[N12-SX] RuAl2 (Fddd), -1% biaxial strain in the (001) plane: theoretical band gap = 0.7 eV [observed: unstrained RuAl2 (Fddd): band gap = 0.3 eV (polycrystal, 95% dense, Arrhenius fit of resistivity above 500 K)]
[r2SCAN] SrLa2 (I4/mmm): theoretical band gap = 0.0 eV
[mBJ] KGaSiSeS₃ (P1, triclinic): theoretical band gap = 4.2 eV
[HSE06] KBSiS₄ (I4̄, tetragonal): theoretical band gap = 4.6 eV
[r2SCAN] Mn₂IrSn (F4̄3m, cubic) (remark: not the ground state): theoretical band gap = 0.0 eV
[HSE06] Sr₂Hf₃S₈ (C2/m, monoclinic): theoretical band gap = 2.6 eV
[HSE06] SrVF6 (R-3m), +2% biaxial strain in the (11-20) plane (remark: doubtful: the cells may differ in a second way, such as a distortion that only some of them made, so their differences needn't come from the stated change): theoretical band gap = 3.3 eV
[DD-PBE0] Sr₂ZnO₂ClBr (I4mm, tetragonal): theoretical band gap = 4.2 eV